Calculated properties

1. Ir3Mg (Imm2): HSEsol atomic volume 13.9 Å³ per atom
2. ordered Zr2Sn0.25Ge0.75 (I4mm): r²SCAN density ρ 7.065 g/cm^3, average nearest-neighbor distance 2.831 Å, unit cell dimension a 5.662 Å, c-axis length 15.64 Å, average bond length from Ge to its 9 closest atoms 2.905 Å, average bond length from Sn to its 9 closest atoms 2.947 Å
3. SnNiFe2 (F-43m): r²SCAN total magnetic moment per atom 1.40 μB per atom
4. TiSn2S2Se4 (P-3m1): TPSS calculated smallest valence-to-conduction band gap at the same k-point 0.239 eV
5. Pb2BeMgP4 (I-4): LDA atomic volume 22.9 Å³ per atom
6. PtAgNaH6 (P312): PBEsol atomic volume 11.2 Å³ per atom
7. Ni2MnPt6Fe3 (C2/m): MACE-MPA-0 (machine-learned potential) (remark: not the ground state) atomic volume 14.0 Å³ per atom
8. ordered Sn0.25Ge0.75 (R-3m), [11-20] axis strained uniaxially by +2%: r²SCAN (remark: without LO-TO splitting) highest phonon wavenumber at q = 0 (without LO–TO splitting) 277 cm⁻¹
9. TlLi3 (Fm-3m), under 4.5 GPa: r²SCAN lowest zone-center optical phonon frequency (negative if imaginary) 224.4 cm⁻¹
10. K2SCl4 (I4/mmm): SevenNet-l3i5 (machine-learned potential) incompressibility 10 GPa
11. Sc2PN (P4/mmm), under 3 GPa: HSE12 DOS near E_F (about ±0.2 eV) 0.029 states/eV per atom
12. Ag2ZnSiS2Se2 (Fmm2): PET-OMat-S (machine-learned potential) lowest zone-center optical phonon frequency (negative if imaginary) 41.37 cm⁻¹
13. Ba3SiO (Imma), at 6 GPa: PBEsol+D3(BJ) calculated band gap 0.00 eV; vs observed: Ba3SiO (orthorhombic inverse perovskite, Pnma) at ambient pressure: band gap = 0.62 eV (ceramic, 300 K, diffuse reflectance)
14. rubidium tantalate (RbTaO3) (Pm-3m), cell parameters taken from KTaO3: LDA (VWN) calculated band gap 2.06 eV
15. Ca6La3SrBa2 (I4mm): PBEsol formation energy from the elements 0.09 eV/atom
16. PtScP (P-6m2): mBEEF calculated band gap 0.00 eV